DFT results

## monoclinic MgAlSiN3 in Cc
HSE06 results
magnetic moment per atom: 0.00 Bohr magnetons per atom

## orthorhombic SiAs in Amm2
r2SCAN results
volume per atom: 25.9 Å³ per atom

## cubic ScMgRuCu in F-43m
r2SCAN results
ρ: 6.18 g cm⁻³
energy above the convex hull of competing phases: 103 meV atom⁻¹
cohesive energy Ec: 4.21 eV atom⁻¹
DOS(EF): 0.25 per eV per atom

## ZnBe4Se5 in I-4
r2SCAN results
calculated band-gap energy: 3.20 eV

## orthorhombic LiLaRh4B4 in F222
r2SCAN results
ρ: 6.97 g cm⁻³
energy above the convex hull of competing phases: 45 meV atom⁻¹
cohesive energy Ec: 5.81 eV atom⁻¹
DOS(EF): 0.19 per eV per atom

## tetragonal Tl2PbSiTe4 in I-42m
r²SCAN+rVV10 results
ρ: 7.24 g cm⁻³
energy above the convex hull of competing phases: 16 meV atom⁻¹
cohesive energy Ec: 3.13 eV atom⁻¹

## LiSrAs in Pnma
r²SCAN with spin-orbit coupling results
spin-orbit split-off energy ΔSO (r2SCAN): 0.269 eV
VB-edge spin splitting Δv from r2SCAN: 0.000 meV
valence-band-edge Rashba constant calculated with r²SCAN: 0.00 eV Å
spin splitting at the bottom of the conduction band with the r2SCAN meta-GGA: 0.000 meV
r2SCAN Rashba coefficient αR at the CBM: 0.00 eV Å

## orthorhombic Sr2BeP2 in Ibam
LAK results
ρ: 3.47 g cm⁻³
energy above the convex hull of competing phases: -54 meV atom⁻¹

## Re3B in C2/m
r2SCAN results
volume per atom: 12.3 Å³ per atom
expt.: Re3B (Cmcm): volume 12.21 Å³/atom (diffraction)

## monoclinic Si(TeO3)2 in P21
HSE06 results
calculated Eg (direct): 4.77 eV

## tetragonal CeHg2F8 in I-42m
HSE06 results
calculated Eg (direct): 3.71 eV

## monoclinic LaY3S6 in P21/m
HSE06 results
formation energy from the elements: -2.38 eV atom⁻¹

## monoclinic Mg3SnI4 in P21/m
r²SCAN+rVV10 results
remark: the crystal is unstable
reaction energy for release of solid iodine: 0.84 eV per I atom

## rhombohedral GaMoO3 in R-3
r²SCAN+U results
ρ: 6.56 g cm⁻³
energy above the convex hull of competing phases: 17 meV atom⁻¹

## orthorhombic LaPdHg2 in Cmcm
PBE results
volume per atom: 23.8 Å³ per atom

## tetragonal SrAu2Ge2 in P4/nmm
r2SCAN results
magnetic moment per atom: 0.00 Bohr magnetons per atom

## Ag2Se in Cmcm
HSE06 results
calculated Eg (direct): 1.41 eV
expt.: Ag2Se (P212121): band gap 0.08 eV (293 K)

## rhombohedral Ti2AsTe2 in R-3m
PBE results
volume per atom: 24.1 Å³ per atom

## AgAuBr2 in C2/m
HSE06 results
calculated Eg (direct): 2.94 eV

## orthorhombic RbGdTeS in Pmmn
HSE06 results
volume per atom: 34.3 Å³ per atom

## tetragonal Ba8Bi4H2O in I4/mmm
HSE06 results
calculated Eg (direct): 1.04 eV

## cubic MgO2 in Pa-3, compare: mixture
PBEsol against the same mixture results
energy above the competing phase assemblage at the GGA-PBEsol level: 93 meV atom⁻¹

## rhombohedral GdTi3Te6 in R-3
r2SCAN results
ρ: 6.07 g cm⁻³
energy above the convex hull of competing phases: 50 meV atom⁻¹
cohesive energy Ec: 4.18 eV atom⁻¹

## orthorhombic Cu2N2IBr in Pmn21
HSE06 results
calculated Eg (direct): 2.80 eV

## Na2Ni2O4I in C2/m
r2SCAN results
volume per atom: 14.8 Å³ per atom

## cubic Cs2LiYH6 in Fm-3m
r2SCAN results
formation energy from the elements: -0.36 eV atom⁻¹

## cubic perovskite BaRuO3 in Pm-3m
r2SCAN results
maximum on-site magnetic moment: 1.20 Bohr magnetons
magnetisation μ0M: 0.39 T
abs((N_↑ − N_↓)/(N_↑ + N_↓)) at EF: 60 %
ferromagnetic stabilization energy relative to the lowest competing magnetic order: 82 meV per magnetic atom
expt.: saturation moment per atom 0.16 μB (3C cubic perovskite)

## CsCdSb in P-6m2
r2SCAN results
ε∞ (r2SCAN): 10.49

## trigonal Mg4Sb2O9 in P-3c1
r2SCAN results
ε∞ (r2SCAN): 3.38

## rhombohedral LiUSbO6 in R3
r2SCAN results
volume per atom: 12.7 Å³ per atom

## CuFeO(PO4) in Pnma
r2SCAN results
maximum altermagnetic spin splitting: 0.22 eV
mean altermagnetic spin-splitting energy ⟨ΔE⟩: 0.019 eV
energy by which the lowest altermagnetic ordering is favored over its best non-AM competitor: 23.3 meV per magnetic atom

## rhombohedral WO3 in R3c
r²SCAN+rVV10 results
shear modulus: 36 GPa
Young modulus: 85 GPa